| Formula | Space group | Functional | Volume [Å³ per atom] | measured |
|---|---|---|---|---|
| antifluorite beryllium carbide | - | rev-vdW-DF2 | 6.7 | volume 6.77 Å³/atom (diffraction) |
| europium(II) oxide | Fm3̄m, no. 225 | MACE-MPA-0 (a learned potential that was trained on PBE), at its own relaxed structure and not DFT's | 16.4 | volume 17.01 Å³/atom (diffraction) |